First-principles data

When CeAgAs2 (orthorhombic ordered variant of HfCuSi2 type, Pbcm) is measured, the saturation moment per atom is 0.3 μB (single crystal, in a saturating field, 2 K, isothermal magnetisation). CeAgAs₂ (P4/nmm) was studied in HSE03, where its magnetization M equals 0.2 Bohr magnetons per atom.
Within PBEsol, a (100)-oriented surface of U₂Ni₂Sn (P4/mbm) (6.7 Å thick film) is found to have a magnetization M of 0.4 Bohr magnetons per atom.
Within r²SCAN+rVV10, Ru2Co2NiAl5 (Amm2) is found to have a magnetization M of 0.0 Bohr magnetons per atom.
Within r²SCAN+rVV10, a (111)-oriented surface of Mn₂Rh₆B (Fm3̄m) (8.9 Å thick film) is found to have a magnetization M of 1.0 Bohr magnetons per atom.
A (112̄0)-oriented surface of RhCoPt₂ (R3̄m) (6.7 Å thick film) was studied in r2SCAN, where its magnetization M equals 1.1 Bohr magnetons per atom.
CrAlF₆ (R3̄) was studied in HLE16, where its magnetization M equals 0.4 Bohr magnetons per atom.
Within r2SCAN, a (110)-oriented surface of Pt₃Ni₇ (Pmm2) (6.3 Å thick film) is found to have a magnetization M of 0.7 Bohr magnetons per atom.
Within PBEsol, a (100)-oriented surface of SmOBr (samarium oxybromide) (P4/nmm) (7.8 Å thick film) is found to have a magnetization M of 1.7 Bohr magnetons per atom.
Within r2SCAN, a (110)-oriented surface of Zr₄FeCu₃ (P4/mmm) (11.3 Å thick film) is found to have a magnetization M of 0.2 Bohr magnetons per atom.
NbVFe2 (P4/mmm) was studied in r2SCAN (remark: doubtful), where its magnetization M equals 0.4 Bohr magnetons per atom.
TaV3Pt8Ni4 (I222) was studied in N12, where its magnetization M equals 0.0 Bohr magnetons per atom.
Within HSE06, a (010)-oriented surface of NdY₃S₆ (P2₁/m) (5.9 Å thick film) is found to have a magnetization M of 0.3 Bohr magnetons per atom.
Within r2SCAN, Nb10FeCo (I4/mmm) is found to have a magnetization M of 0.1 Bohr magnetons per atom.
Within LDA, a (101̄1)-oriented surface of U₂PN₂ (P3̄m1) (5.8 Å thick film) is found to have a magnetization M of 0.4 Bohr magnetons per atom.
Within LDA, Rb4IrO4 (C2/m) is found to have a magnetization M of 0.3 Bohr magnetons per atom.
A (101̄1)-oriented surface of Fe₄Ni (R3̄m) (6.3 Å thick film) was studied in PBEsol, where its magnetization M equals 2.2 Bohr magnetons per atom.
Within PBEsol+SOC, the (100) surface of Cr2B (I4/mcm) (5.1 Å film) (remark: doubtful: the result may owe much to the strain of another method's geometry) is found to have a magnetization M of 0.9 Bohr magnetons per atom.
Within PBEsol, a (101̄1)-oriented slab of Ti₃In₂ (~8 Å thick ({411} of the parent cubic lattice), outermost In replaced by Al) is found to have a magnetization M of 0.4 Bohr magnetons per atom.
Within PBEsol, a (100)-oriented surface of Sc₆RuCo (I4/mmm) (4.4 Å thick film) is found to have a magnetization M of 0.0 Bohr magnetons per atom.
Within HSE06, a (100)-oriented surface of LaCoSb₂ (P4/nmm) (6.5 Å thick film) is found to have a magnetization M of 0.5 Bohr magnetons per atom.
Within r2SCAN, Li3TbBi2 (P-3m1) is found to have a magnetization M of 1.0 Bohr magnetons per atom.
Within PBEsol, a (110)-oriented surface of MnFe₄Ni₅ (P4/m) (7.8 Å thick film) is found to have a magnetization M of 1.7 Bohr magnetons per atom.
Within r2SCAN, a (110)-oriented surface of Co₃Ga₂ (P4/mmm) (4.0 Å thick film) is found to have a magnetization M of 1.0 Bohr magnetons per atom.
The (11-20) surface of Fe2CoNi (R3m) (3.7 Å film) was studied in r²SCAN+rVV10, where its magnetization M equals 2.2 Bohr magnetons per atom.